Simulation summary

We ran HSE06 on Ta₂VSiC₄ in P3m1, no. 156 (on the lattice of Ta2NbSiC4) and found that its frequency of the lowest Γ-point optical mode (negative values denote imaginary frequencies) is 74.93 cm⁻¹. We ran GGA-PBEsol on HfCuIn in Immm, no. 71 and found that its calculated Eg is 0.00 eV. We ran HSE06 on NaSrInF₆ in P312, no. 149 (on the lattice of NaSrGaF6) and found that its frequency of the lowest Γ-point optical mode (negative values denote imaginary frequencies) is 46.03 cm⁻¹. When GaAlN2 in P3m1 (+2.4% biaxial strain in the (10-10) plane) is calculated with BEEF-vdW, the E_strained − E_unstrained is 14.74 meV/atom and the mean in-plane stress (negative in compression) is 8.611 GPa. When Hf₂PS₂ in R-3m, no. 166 is calculated with RPA@r2SCAN, the heat of formation is -1.58 eV per atom. We ran PET-OMat-S (machine-learned potential) on In₂AuSn₂ in P3m1, no. 156 and found that its heat of formation is -0.06 eV per atom. We ran PET-MAD-S 1.6 (machine-learned potential) on niobia in C2/m, no. 12 and found that its average volume per atom is 17.3 Å3/atom. Measurements on it find a volume of 14.64 Å³/atom (diffraction). When Pd₈Ga in I4/mmm, no. 139 is calculated with PET-MAD-S 1.6 (machine-learned potential), the GH is 35.09 GPa, the Hill Young's modulus EH is 98.40 GPa, the elastic constant C11 is 237.1 GPa, the elastic constant C12 is 107.7 GPa, the elastic constant C13 is 157.8 GPa and the elastic constant C33 is 189.7 GPa. When β-BaHfP₂O₈ (+1.5% biaxial strain in the (0001) plane, other dimensions held) is calculated with HSE06+BSE, the electron–hole binding energy of the lowest direct excitonic state is 1.050 eV and the real part of the complex refractive index at 589 nm with excitonic effects is 1.786. When Lu₂AlInO₆ in P2₁/c, no. 14 is calculated with r2SCAN+rVV10, the calculated minimum vertical band gap is 4.694 eV. We ran AK13 on KTl2TaO4 in Cm and found that its relative permittivity εr (electronic contribution, averaged over directions) is 3.458 and its polarization-averaged long-wavelength refractive index is 1.860. We ran r²SCAN on LiLu2O3H in Immm and found that its calculated Eg is 2.59 eV. We ran LDA on Mg₂SnGeSe₆ in R3, no. 146 and found that its density of states N(E) averaged over approximately EF ± 0.2 eV is 0.128 states/eV per atom. We ran HSE06 on CaAg2Te2 in P-3m1 and found that its calculated Eg is 1.79 eV. When MgCdSeS in I4₁md, no. 109 is calculated with PET-MAD-S 1.6 (machine-learned potential) (remark: without LO-TO splitting), the highest-frequency Γ mode without LO–TO splitting is 268 cm⁻¹. We ran PET-OMAD-S (machine-learned potential) on Sn₆O in P-31m, no. 162 and found that its elastic constant C11 is 67.63 GPa, its elastic constant C12 is 56.23 GPa, its elastic constant C13 is 51.45 GPa, its elastic constant C33 is 72.61 GPa and its elastic constant C44 is 1.80 GPa.